First-principles data

| compound | space group | case | theory | remark | result | experiment |
|---|---|---|---|---|---|---|
| ZnAl2GeO6 | P-3m1 | - | rVV10 | - | formation energy -2.27 eV per atom | - |
| tetragonal Mg<sub>4</sub>AuCu | I422, No. 97 | - | SOGGA11 | - | computed E<sub>gap</sub> 0.00 eV | - |
| cubic MgPdTe | F-43m, No. 216 | - | MS1 | - | formation energy -0.76 eV per atom | - |
| BaCa2FeO5 | Immm | - | r²SCAN | - | formation energy -2.64 eV per atom | - |
| tetragonal AgGaZn<sub>5</sub> | P4/mmm, No. 123 | - | N12 | doubtful | density of electronic states g(E) within roughly 0.2 eV on either side of the Fermi level 0.308 states/eV per atom | - |
| LaAu5 | P4/mmm | - | PET-OMAD-S (machine-learned potential) | - | G<sub>VRH</sub> 17.34 GPa; Young's modulus (Voigt–Reuss–Hill average) 49.57 GPa; stiffness matrix element C11 116.4 GPa; stiffness matrix element C12 114.1 GPa; stiffness matrix element C13 106.5 GPa; stiffness matrix element C33 180.3 GPa | - |
| monoclinic Ba<sub>2</sub>AlTe<sub>4</sub> | P2<sub>1</sub>/m, No. 11 | - | LDA | - | density of electronic states g(E) within roughly 0.4 eV on either side of the Fermi level 0.105 states/eV per atom | - |
| trigonal V<sub>2</sub>Mo<sub>2</sub>SSe<sub>7</sub> | P3m1, No. 156 | - | rev-vdW-DF2 | doubtful: it includes the strain energy of another functional's geometry | formation energy -0.74 eV per atom | - |
| hexagonal copper(III) fluoride | P6<sub>3</sub>22, No. 182 | -1% biaxial strain in the (10-10) plane | GGA-PBEsol | - | minimum optical phonon frequency ω<sub>min</sub> at the Γ point (imaginary modes negative) 162.2 cm-1 | - |
| cubic Ra<sub>2</sub>YMoO<sub>6</sub> | Fm-3m, No. 225 | - | GGA-PBEsol | - | formation energy -2.84 eV per atom | - |
| rock-salt indium monoselenide | Fm-3m, No. 225 | - | r2SCAN+D3(BJ) | - | volume 24.7 A^3/atom | - |
| MgSiS3 | R-3 | - | G0W0+BSE | - | real part of the complex refractive index at 589 nm with excitonic effects 2.667 | - |
| BaPO3 | Fm-3m | - | vdW-DF2 | - | minimum optical phonon frequency ω<sub>min</sub> at the Γ point (imaginary modes negative) -502.8 cm-1 | - |
| rhombohedral TiHfC<sub>2</sub> | R-3m, No. 166 | - | LDA | - | volume 10.9 A^3/atom | - |
| rhombohedral BeHgMg<sub>2</sub>Se<sub>4</sub> | R3m, No. 160 | on the lattice of BeHgMg2S4 | GW (G0W0 from r2SCAN) | - | computed minimum direct energy gap 2.341 eV | - |
| tetragonal EuAgSeF | P4/nmm, No. 129 | +3% uniaxial strain along [110], other dimensions held | r²SCAN | - | computed E<sub>gap</sub> 0.00 eV | unstrained EuAgSeF (P4/nmm): band gap = 2.11 eV (powder, diffuse reflectance spectroscopy) |